Calculated properties

crystal; symmetry; system; functional; remark; result; expt.
Sn2PtSSe5; Cm, #8; atomically thin sheet, N = 2 layers; rev-vdW-DF2; doubtful; ionization energy 5.87 eV; -
Au3NbSeS3; R3m, #160; -; GGA-PBE; -; volume 27.0 Å³ per atom; -
ordered Zr0.5Ti0.5Se2; P2/m, #10; atomically thin sheet, N = 2 layers; DFT-LDA; doubtful; density of states within about 0.2 eV of the Fermi level 0.186 states/eV per atom; -
rutile SnO2; P42/mnm, #136; (001) surface plane, 4.8-Å-thick slab; GGA-PBEsol; -; computed smallest direct gap 0.772 eV; bulk SnO2 (P42/mnm): band gap 3.54 eV
ZrSnN2Cl2; -; atomically thin sheet; GGA-PBEsol; -; electron affinity 5.67 eV; -
WMoS2Se2; Cm; sheet, 2 layers; r2SCAN+D3(BJ); -; hole mass (harmonic mean over directions) 1.264 m_e; -
LiMgH3; R3c, #161; (11-20) surface plane, 7.4-Å-thick slab; GGA-PBE; -; electron affinity 2.38 eV; -
ordered GaP0.5As0.5; Pmn21, #31; -; GGA-PBEsol; -; "lattice constant a 3.925 Å; lattice constant b 7.853 Å; lattice constant c 5.534 Å; density 4.777 g/cm³; mean distance to the nearest neighbour 2.375 Å; shortest distance between two atoms 2.354 Å"; -
wurtzite InP; P63mc; (10-10) surface, 14.4 Å film; GGA-PBEsol; -; computed band gap 0.93 eV; InP (P63mc): band gap 1.42 eV (nanostructure, 300 K, photoluminescence)
InGaAlSb3; Imm2, #44; (100) surface plane, 11.1-Å-thick slab; PBE+D3; doubtful: it includes the strain energy of another functional's geometry; surface energy 0.60 J/m²; -
SnSSe; P3m1, #156; atomically thin sheet, N = 5 layers; r2SCAN+D3(BJ); doubtful; ionization energy 6.65 eV; -
WMo3S5Se3; Cm, #8; neutral Se vacancy (V_Se) (site 2 of 3), 24-atom supercell, elemental reference states; MACE-MPA-0 (machine-learned potential); doubtful: it includes the strain energy of another functional's geometry; formation energy 1.91 eV; -
ordered W0.5Mo0.5Al5; P312, #149; Si dopant on an Al site (Si_Al) (site 4 of 5), substituted fraction x = 1/30; GGA-PBEsol; -; density of states within about 0.4 eV of the Fermi level 0.213 states/eV per atom; -
CoAl7; C2/m, #12; (010) surface plane, 4.3-Å-thick slab; GGA-PBEsol; doubtful; density of states within about 0.2 eV of the Fermi level 0.739 states/eV per atom; -
Li2GeO3; Cmc21; (100) surface, 14.4 Å film; RPBE; -; computed band gap 3.91 eV; bulk Li2GeO3 (Cmc21): optical gap 6.0 eV
Au; -; (110) surface plane, 13.2-Å-thick slab; GGA-PBEsol; -; work function 5.08 eV; work function 5.28 eV (fcc, (110) 1x2 reconstructed, (110) face, UPS secondary electron cut-off)